Computed values

DFT (r2SCAN) run on ordered Mg0.5Zn0.5O (No. 156), (11-20) surface plane, 6.5 Å slab finished: E_vac − E_CBM = 3.21 eV
DFT-PBEsol run on CoAgSi4 (No. 166), (11-20) surface plane, 7.6 Å slab finished: mean density of states in a window of roughly ±0.2 eV centred on E_F = 0.302 states/eV per atom
DFT-PBE run on Fe6PtPd (No. 123), Ni_{Pt} center, substituted fraction x = 1/4 finished: a-axis length = 5.282 Å, cell parameter along the c axis = 3.673 Å, ⟨d_NN⟩ (dopant site, 12-fold coordination) = 2.570 Å, ΔV/V (per-atom volumes) = -1.373 %
optB88-vdW run on C (No. 166), nanosheet, number of layers: 3 (remark: doubtful) finished: electron work function = 4.40 eV [lab value: C (graphene monolayer, P63/mmc): work function 4.4 eV (monolayer, UPS)]